Computed values

We ran DFT-PBEsol on Pt₂GeSi (Pmn2₁) and found that its density of states within about 0.2 eV of the Fermi level is 0.236 states/eV per atom.
When intermetallic YCd₃ (Fm3̄m) (at a pressure of 4 GPa) is calculated with DFT-r2SCAN, the volume is 21.5 Å³/atom. Experiment gives YCd3 (Fm-3m) at ambient pressure a volume of 25.45 Å³/atom (diffraction).